First-principles data

Calculations on Cr4Fe5 in I4/mmm with r2SCAN meta-GGA yield an average volume per atom of 12.0 A^3/atom. Calculations on trigonal Li2V2SeS3 in P3m1, trigonal with r2SCAN meta-GGA yield an average volume per atom of 15.6 A^3/atom. Calculations on Na2Ca3BiO6 in C2/m with r2SCAN meta-GGA yield an average volume per atom of 13.6 A^3/atom. Calculations on tetragonal Y5AlGe2 in I4/mcm, tetragonal with r2SCAN meta-GGA yield an average volume per atom of 26.1 A^3/atom. Calculations on monoclinic BiP4O12 in C2/c, monoclinic with r2SCAN meta-GGA yield an average volume per atom of 12.8 A^3/atom. Calculations on orthorhombic La2Ga in Immm, orthorhombic with r2SCAN meta-GGA yield an average volume per atom of 29.6 A^3/atom. With r2SCAN meta-GGA, we obtain for tetragonal V4MnIr5 in P4/mmm, tetragonal an average volume per atom of 13.8 A^3/atom. Calculations on orthorhombic La5Ge6 in Cmmm, orthorhombic with r2SCAN meta-GGA yield an average volume per atom of 26.2 A^3/atom. Calculations on monoclinic Ba5Sr2 in C2/m, monoclinic with r2SCAN meta-GGA yield an average volume per atom of 62.9 A^3/atom. With r2SCAN+rVV10, we obtain for monoclinic Ba4AgSbI2 in P2/m, monoclinic an average volume per atom of 43.4 A^3/atom. Calculations on half-Heusler NbFeSb with revTPSS yield an average volume per atom of 17.0 A^3/atom. With r2SCAN+rVV10, we obtain for hexagonal Rb6InS4 in P6_3mc, hexagonal an average volume per atom of 34.4 A^3/atom. Calculations on half-Heusler YPtSb with revTPSS yield an average volume per atom of 23.4 A^3/atom. As measured, it has a volume of 23.05 Å³/atom (diffraction). Calculations on Cs6TlTe4 in P63mc with r2SCAN+rVV10 yield an average volume per atom of 48.7 A^3/atom. With revTPSS, we obtain for half-Heusler HoNiSb an average volume per atom of 20.3 A^3/atom. When HoNiSb (F-43m) is measured, the volume is 20.46 Å³/atom (diffraction). With r2SCAN meta-GGA, we obtain for trigonal NaTeF6 in P312, trigonal an average volume per atom of 15.2 A^3/atom. Calculations on CoPdTe6 in P-1 with r2SCAN meta-GGA yield an average volume per atom of 25.9 A^3/atom. With rev-vdW-DF2, we obtain for cubic pyrochlore Cd2Re2O7 an average volume per atom of 12.4 A^3/atom. In experiments on Cd2Re2O7 (Fd-3m), the volume is 12.13 Å³/atom (diffraction). With r2SCAN+rVV10, we obtain for monoclinic Rb8Br4Cl3 in C2/m, monoclinic an average volume per atom of 40.7 A^3/atom. With r2SCAN meta-GGA, we obtain for Ba3Sr2Au in Immm an average volume per atom of 55.7 A^3/atom. With r2SCAN meta-GGA, we obtain for trigonal CsTlNpF6 in P312, trigonal an average volume per atom of 25.2 A^3/atom. With r2SCAN meta-GGA, we obtain for rhombohedral LiPuNS in R-3m, rhombohedral an average volume per atom of 16.2 A^3/atom. With r2SCAN meta-GGA, we obtain for tetragonal Ba5Sn2Bi in I4/mcm, tetragonal an average volume per atom of 43.9 A^3/atom. Calculations on monoclinic Ba4Zn3Ga2 in C2/m, monoclinic with r2SCAN meta-GGA yield an average volume per atom of 31.3 A^3/atom.